cubic cesium cadmium chloride [Pm-3m] / r²SCAN / calculated electronic band gap 2.46 eV; vs measured: CsCdCl3 (P63/mmc): optical gap = 4.75 eV (optical absorption)
Fe5Ga [C2/m], no spin / GGA-PBEsol / D(E) averaged from about 0.2 eV below to about 0.2 eV above E_F 1.523 states/eV per atom / energy relative to the ferromagnetically initialized state 160.2 meV per Fe atom
Li2SOH2 [P1], P1 order with 58% unlike pairs / AM05 / calculated electronic band gap 3.61 eV
Rh3AgCu2Al2 [Pmmm] / r2SCAN+rVV10 / enthalpy of formation -0.45 eV/atom
SnBi2ZrO6 [R3], +1.5% shear strain between [0001] and [1-100] / r2SCAN+rVV10 / calculated minimum direct band gap 2.316 eV
CdZnS2 [P-4m2], -1.6% biaxial strain in the (110) plane / GGA-PBEsol / atomic volume 21.6 Å^3/atom
Na2NiPbO4 [P2/m] / BEEF-vdW / calculated electronic band gap 0.36 eV
InGa2TiP4 [P-42m], on the lattice of InGa2AlP4 / HLE17 / net magnetic moment μ 0.12 μB per atom
TiRh5 [Cmmm] / MACE-MPA-0 (machine-learned potential) / atomic volume 14.2 Å^3/atom
Ca2Pt2Al [Immm], +1.5% uniaxial strain along [001] / BLYP / D(E) averaged from about 0.2 eV below to about 0.2 eV above E_F 0.433 states/eV per atom / energy relative to the unstrained structure 1.377 meV per atom / uniaxial tensile stress (negative in compression) 1.152 GPa
SrAg2SeTe [P3m1] / PET-OMAD-S (machine-learned potential) / c44 3.86 GPa / ν (Hill average) 0.402 / speed of sound (longitudinal, polycrystalline) 3.071 km s⁻¹ / transverse sound velocity v_t of the polycrystalline aggregate 1.244 km s⁻¹ / Debye characteristic temperature from elastic data 141.7 K
TiMoCo3Al3 [P-4m2] / PET-OMat-S (machine-learned potential) / lowest optical phonon frequency at Γ (imaginary shown as negative) 105.1 cm^-1
CoAgCuAl5 [P3m1] / r²SCAN / enthalpy of formation -0.15 eV/atom
TaSn3S8 [P-3m1], -1.5% biaxial strain in the (0001) plane / r2SCAN+D3(BJ) / D(E) averaged from about 0.4 eV below to about 0.4 eV above E_F 0.158 states/eV per atom / energy relative to the unstrained structure 5.770 meV per atom / ⟨σ_∥⟩ (tension positive) -2.840 GPa
POFCl2 [P21/c] / MN12-SX / calculated minimum direct band gap 7.192 eV
CoAg2PdIn2 [P3m1] / PET-OMat-S (machine-learned potential) (remark: without LO-TO splitting) / highest optical phonon frequency at Γ 163 cm^-1